r2SCAN meta-GGA run on SrW2O7 (P-1), non-spin-polarized finished: E_f = -2.62 eV/atom
r²SCAN+rVV10 run on AgC2Sb (P-1) finished: mass density = 6.22 g cm⁻³, formation energy with respect to competing phases = 40 meV per atom, cohesive energy per atom = 5.31 eV/atom, total DOS at the Fermi energy = 0.11 per eV per atom
AFQMC on cohesion (against r²SCAN) run on Al2ZrO5 (Pmmn) finished: cohesive energy correction ΔE_coh from AFQMC = 0.02 eV/atom
r²SCANh run on ordered Mg0.5Zn0.5S (Pca21) finished: E_f = -1.34 eV/atom
r2SCAN meta-GGA run on PrNd3(111) (I4/mmm) finished: surface energy σ = 0.92 J/m2
HSE06 hybrid DFT run on Sc2CrMoN4 (P1) finished: calculated electronic band gap = 1.42 eV
r²SCAN+DMFT at 300 K run on Li2VMo3N6 (P63/mcm), double counting: following, bands: r2scan, kelvin: 300 finished: smaller of the magnetic-ion shares of the valence and conduction band edge states in DMFT, taken as 0 when no gap exists or a wide band sets it = 0.00 %
r2SCAN meta-GGA run on VCr3Ni3 (I4mm) finished: E_f = -0.01 eV/atom
HSE06+D3 run on CoThCl6 (C2/c) finished: calculated electronic band gap = 4.19 eV
r2SCAN meta-GGA run on RuIr3O8 (Immm) finished: E_f = -1.02 eV/atom
ab initio molecular dynamics (r²SCAN, at a learned potential's melting point) run on NaIn3 (C2/m), temperature: melting, phases: both finished: mean atomic volume of the crystal at the computed melting point from first-principles molecular dynamics = 29.66 Å^3/atom
r²SCAN+rVV10 run on Ta2SiO7 (C2) finished: calculated minimum vertical gap between the valence and conduction bands = 4.18 eV
r2SCAN meta-GGA run on AgAlI4(100) (I-4) finished: surface energy σ = 0.08 J/m2
HSE06 hybrid DFT run on Cu2MgSiS4 (Pmn21) finished: calculated minimum vertical gap between the valence and conduction bands = 3.07 eV; vs expt.: optical gap 3.2 eV (at an unstated temperature, by diffuse reflectance)
G₀W₀@r²SCAN run on C14H6N6Se (P-1) finished: calculated direct–fundamental quasiparticle gap difference (G₀W₀, electron–hole interaction neglected) = 0.09 eV
r²SCAN+U+rVV10 run on MnCrF7 (C2) (remark: the magnetic order is undecided) finished: maximum local magnetic moment = 2.40 μ_B, saturation magnetic polarisation J_s = 0.35 T, min(E_non-FM) − E_FM = -1 meV per magnetic atom
r²SCAN+rVV10 run on Th3SbAs3 (P213) finished: total magnetic moment per atom = 0.00 μB per atom
r²SCAN+U run on Bi2CoMnO6 (R3) finished: maximum local magnetic moment = 2.77 μ_B, saturation magnetic polarisation J_s = 0.58 T, min(E_non-FM) − E_FM = 18 meV per magnetic atom
r²SCAN+rVV10 run on Cu2VS2 (P2/m) finished: total magnetic moment per atom = 0.00 μB per atom
r²SCAN+rVV10 run on AcAs (P63/mmc) finished: shear modulus G = 35 GPa, Young's modulus = 89 GPa
r²SCAN+U run on NdFeO3 (R-3c), (10-10) surface finished: surface energy σ = 1.39 J/m2
r2SCAN meta-GGA run on Er2Mn3Ru4B6 (R-3m) finished: E_f = -0.51 eV/atom
HSE06 hybrid DFT run on double perovskite Nd2CoMnO6 finished: atomic volume = 11.5 Å^3/atom
r²SCAN+rVV10 run on BiP2O6F (P-1) finished: E_f = -2.25 eV/atom
r2SCAN meta-GGA run on CaRuSb2Te6 (Pmn21) finished: atomic volume = 31.2 Å^3/atom
r2SCAN meta-GGA run on Mg2Sc2O5 (Cm) finished: total magnetic moment per atom = 0.00 μB per atom
r2SCAN meta-GGA run on Co3NiIr5Pt (Pm) finished: total magnetic moment per atom = 0.89 μB per atom
r²SCAN+rVV10 run on BAsO3 (R3) finished: atomic volume = 13.3 Å^3/atom
r2SCAN meta-GGA run on In3WN5 (I-42d) finished: total magnetic moment per atom = 0.00 μB per atom
r2SCAN meta-GGA run on double perovskite Sr2AlTaO6 (Fm-3m) finished: K_0 = 188 GPa
r2SCAN meta-GGA run on Y2HfSi (I4/mcm) finished: E_f = -0.39 eV/atom
r²SCAN+rVV10 run on Re(NH3)2O(OH)2 (P1) (remark: the magnetic order is undecided) finished: maximum local magnetic moment = 0.90 μ_B, saturation magnetic polarisation J_s = 0.00 T